Calculated properties

Measurements on ZrS3 (P21/m) find a = 5.124, b = 3.624, c = 8.98 Å (diffraction, on the paper's own axes). Calculations on ZrS3 (space group P21/m) with OFR2 yield a cell parameter a of 5.126 Å, a length of lattice vector b of 3.623 Å, a length of lattice vector c of 9.077 Å and an angle β between lattice vectors a and c of 98.17 deg.